Simulation summary

Calculations on ordered Sn$_{0.5}$Si$_{0.5}$O$_{2}$ in P2 (+2% biaxial strain in the (001) plane, other dimensions held) with HSE03 yield a calculated VBM–CBM gap of 4.28 eV.

Calculations on SmPd2Ga2 in I4/mmm (+2% biaxial strain in the (110) plane) with LDA (VWN) yield a calculated VBM–CBM gap of 0.00 eV.

Calculations on ordered K$_{0.5}$Li$_{0.5}$AuS in Amm2 (+1.6% biaxial strain in the (001) plane) with GW (G0W0@PBE) yield a calculated VBM–CBM gap of 2.90 eV.

Calculations on K$_{3}$NaCrCl$_{6}$ in R$\bar{3}$m (at 8 GPa) with GGA-PBEsol yield a calculated VBM–CBM gap of 0.00 eV.

Calculations on YTaO$_{4}$ in P$\bar{4}$m2 (at 16 GPa) with PBE0@PBE yield a calculated VBM–CBM gap of 4.96 eV. Measurements on YTaO4 (phase not stated) at ambient pressure find an optical gap of 5.1 eV (absorbance spectrum).

Calculations on HfMoN2O2 in C2/m with r²SCAN yield a calculated VBM–CBM gap of 0.97 eV.

With LDA+SOC, we obtain for HfTiVN3 in P3m1 a calculated VBM–CBM gap of 0.00 eV.

Calculations on cuprite Cu$_{2}$O (+3% uniaxial strain along [110]) with GGA-PBE yield a calculated VBM–CBM gap of 0.34 eV. In the lab, unstrained Cu2O (cuprite, cubic Pn-3m) shows an optical gap of 2.0 eV (single crystal, 300 K, Cu K-edge RIXS).

Calculations on PbZnS$_{2}$ in P$\bar{6}$m2 with r²SCAN yield a calculated VBM–CBM gap of 0.00 eV.

Calculations on MnCuAl$_{4}$ in I422 with GGA-PBE yield a calculated VBM–CBM gap of 0.00 eV.

With GW (G0W0@PBE), we obtain for In$_{2}$AlSb$_{3}$ in P3m1 a calculated VBM–CBM gap of 0.74 eV.

With LAK, we obtain for ordered Hf$_{0.75}$Zr$_{0.25}$Se$_{2}$ in Pmm2 a calculated VBM–CBM gap of 0.66 eV.

With LDA, we obtain for CaCdO2 in P4/mmm (+3.6% biaxial strain in the (001) plane) a calculated VBM–CBM gap of 0.19 eV. When unstrained Cd0.5Ca0.5O (alloy, Fm-3m) is measured, the optical gap is 2.83 eV.

With GGA-PBE, we obtain for Pd$_{4}$Pt$_{2}$Si$_{3}$ in Amm2 a calculated VBM–CBM gap of 0.00 eV.

Calculations on 4H-GaSe with HSE06@PBE yield a calculated VBM–CBM gap of 1.51 eV. In experiments on GaSe (P63mc), the band gap is 2.3 eV (film, 3 layers, 77 K, scanning tunnelling spectroscopy).

Calculations on CoPdSi4 in R-3m (-3% uniaxial strain along [0001]) with r²SCAN yield a calculated VBM–CBM gap of 0.00 eV.